Simulation summary

| Formula | Symmetry | Case | Method | Result | lab value |
|---|---|---|---|---|---|
| hexagonal EuFe$_2$Ga$_9$ | P6/mmm | - | PBE+U | lattice constant a 8.005 Å; unit-cell parameter c 3.840 Å | - |
| CrAs | Pnma | - | DFT (PBE) | lattice constant a 5.675 Å; b 3.577 Å; unit-cell parameter c 6.277 Å; density 6.617 g/cm³; average nearest-neighbor distance 2.477 Å; distance from arsenic to the closest atom in its first coordination shell 2.477 Å | a = 5.741, b = 3.486, c = 6.222 Å (diffraction, on the paper's own axes), density = 6.81 g/cm³ (B31 (MnP type)) |
| orthorhombic PbBiFeTiO$_6$ | Imm2 | under biaxial strain of +2% in the (001) plane | r2SCAN meta-GGA | lattice constant a 5.494 Å; b 5.505 Å; unit-cell parameter c 8.822 Å; density 7.666 g/cm³; average nearest-neighbor distance 1.991 Å; distance from bismuth to the closest atom in its first coordination shell 2.281 Å | - |
| Co4GeSi3 | R3 | +0.5% biaxial strain in the (0001) plane | r2SCAN meta-GGA | lattice constant a 6.285 Å; unit-cell parameter c 7.685 Å; density 7.439 g/cm³; average nearest-neighbor distance 2.311 Å; distance from cobalt to the closest atom in its first coordination shell 2.302 Å; d$_{max}$ from Co to its first coordination shell 2.765 Å | - |
| trigonal Na$_2$PO$_8$Cl | P3 | +1.5% uniaxial deformation along [0001] | DFT (PBEsol) | lattice constant a 5.840 Å; unit-cell parameter c 10.45 Å; density 1.293 g/cm³; average nearest-neighbor distance 1.616 Å; distance from chlorine to the closest atom in its first coordination shell 1.454 Å; d$_{max}$ from Cl to its first coordination shell 1.455 Å | - |
| tetragonal RuCu$_2$Al$_6$ | I4/mmm | at a pressure of 1.5 GPa | r2SCAN meta-GGA | lattice constant a 4.045 Å; unit-cell parameter c 17.50 Å; density 4.524 g/cm³; average nearest-neighbor distance 2.482 Å; distance from aluminum to the closest atom in its first coordination shell 2.462 Å; d$_{max}$ from Al to its first coordination shell 2.520 Å | - |
| orthorhombic SnO | Pmn2$_1$ | -1% uniaxial deformation along [001] | PBE+D3(BJ) | lattice constant a 3.352 Å; b 5.734 Å; density 6.009 g/cm³; average nearest-neighbor distance 2.150 Å; distance from oxygen to the closest atom in its first coordination shell 2.150 Å; d$_{max}$ from O to its first coordination shell 2.165 Å | unstrained SnO (P4/nmm): density = 6.45 g/cm³ (given as specific gravity) |
| tetragonal K$_2$AuAlI$_6$ | P4/mmm | at a pressure of 6 GPa | DFT (PBE) | lattice constant a 5.460 Å; unit-cell parameter c 11.05 Å; density 5.360 g/cm³; average nearest-neighbor distance 2.912 Å; distance from aluminum to the closest atom in its first coordination shell 2.626 Å; d$_{max}$ from Al to its first coordination shell 2.730 Å | - |
| monoclinic GaAlO$_3$ | Cm | +3% uniaxial deformation along [001] | DFT (PBEsol) | lattice constant a 11.86 Å; b 2.983 Å; unit-cell parameter c 5.894 Å; density 4.768 g/cm³; average nearest-neighbor distance 1.835 Å; distance from gallium to the closest atom in its first coordination shell 1.824 Å | - |
| trigonal Cr$_2$MnSb$_3$ | P$\bar{3}$m1 | under biaxial strain of -0.5% in the (0001) plane | DFT (PBEsol) | lattice constant a 3.945 Å; unit-cell parameter c 16.89 Å; density 7.650 g/cm³; average nearest-neighbor distance 2.673 Å; distance from antimony to the closest atom in its first coordination shell 2.660 Å; d$_{max}$ from Sb to its first coordination shell 2.693 Å | - |
| Hf2N2S | P63/mmc | - | DFT (PBEsol) | lattice constant a 3.557 Å; unit-cell parameter c 12.63 Å; density 10.01 g/cm³; average nearest-neighbor distance 2.234 Å | - |
| Na8CrAs4 | Fd-3m | - | DFT (PBE) | lattice constant a 13.77 Å | - |